Simulation summary

Calculations on Au₃Rb₃I₈ (C2/c) with r2SCAN+rVV10 yield a V/N of 38.6 Å3/atom.
Calculations on PtLuP (Pnma) with r2SCAN yield a V/N of 17.3 Å3/atom.
With r2SCAN, we obtain for Cd₂Ta₃N (P4₁32) a V/N of 15.5 Å3/atom.
With r2SCAN, we obtain for NbDyO₄ (I4₁/a) a V/N of 12.3 Å3/atom.
With r2SCAN, we obtain for Al₄Mo (Cm) a V/N of 15.8 Å3/atom.
With rev-vdW-DF2, we obtain for Bi2SeS2 (Pnma) a V/N of 26.1 Å3/atom.
Calculations on Ga₃Ru₄Ta (I4/mmm) with r2SCAN yield a V/N of 14.0 Å3/atom.
With r2SCAN+rVV10, we obtain for InZr2Te4 (P2/m) a V/N of 33.0 Å3/atom.
Calculations on Mg2Al2Po5 (C2) with r2SCAN yield a V/N of 36.0 Å3/atom.
Experimentally, Ni2ZrSi2 (I4/mmm) has a volume of 13.61 Å³/atom (diffraction). Calculations on Ni₂ZrSi₂ (I4/mmm) with PBEsol yield a V/N of 13.4 Å3/atom.
Calculations on W₂Bi₃SbO₁₂ (P1) with r2SCAN+rVV10 yield a V/N of 13.4 Å3/atom.
Calculations on Zn₃Au₄Ca₂ (Cmce) with r2SCAN yield a V/N of 19.3 Å3/atom.
Calculations on Al₂Ga₂La (I4/mmm) with r2SCAN yield a V/N of 20.3 Å3/atom.
With HSEsol, we obtain for Cu3TaSe2S2 (Cmm2) a V/N of 21.5 Å3/atom.
With r2SCAN+rVV10, we obtain for AlCuGeTe₄ (I4̄) a V/N of 29.1 Å3/atom.
Measurements on SrSnB2O6 (R-3) find a volume of 11.82 Å³/atom (diffraction). Calculations on dolomite-type SrSnB₂O₆ (R3̄) with r2SCAN+rVV10 yield a V/N of 11.8 Å3/atom.
Measurements on AlLiO2 (P41212) find a volume of 10.52 Å³/atom (diffraction). With HSE06+D3, we obtain for α-AlLiO₂ a V/N of 7.7 Å3/atom.
In experiments on SnZn5La2 (Cmcm), the volume is 21.76 Å³/atom (200 K, diffraction). Calculations on SnZn₅La₂ (Amm2) with r2SCAN+rVV10 yield a V/N of 21.0 Å3/atom.
With LDA, we obtain for InZr₃N (Cmcm) a V/N of 17.6 Å3/atom.
With r2SCAN, we obtain for Th(SeO3)(SeO4) (P21/c) a V/N of 15.0 Å3/atom.
When AlN (P63mc) is measured, the volume is 10.43 Å³/atom (diffraction). With r2SCANh, we obtain for AlN a V/N of 10.3 Å3/atom.
Calculations on HgCuAgSiSe₄ (I4̄) with r2SCAN yield a V/N of 24.1 Å3/atom.
Calculations on Mg3CuAu4 (P4/mmm) with r2SCAN yield a V/N of 16.7 Å3/atom.
With r2SCAN, we obtain for Ga₂CuIr (Cmme) a V/N of 13.6 Å3/atom.
With r2SCAN+U, we obtain for Sr15Cu8CoO24 (C2) a V/N of 14.3 Å3/atom.
With r2SCAN, we obtain for Nb₈BC₇ (Fm3̄m) (NSP calculation) a V/N of 11.4 Å3/atom.
Calculations on In₄Cd₃Ag₈Mg (Pm3̄m) with r2SCAN yield a V/N of 19.2 Å3/atom.
Calculations on Mg4ZrN4 (P-1) with HSE06 yield a V/N of 12.7 Å3/atom.
With r2SCAN, we obtain for TaCuNa₂Se₄ (Fddd) a V/N of 26.7 Å3/atom.
With r2SCAN, we obtain for Y₂SbS (Pnma) a V/N of 26.3 Å3/atom.
Calculations on BiSnTi₆ (Pm3̄) with r2SCAN yield a V/N of 18.5 Å3/atom.
With r2SCAN, we obtain for Pt₅CuS₈ (F4̄3m) a V/N of 17.8 Å3/atom.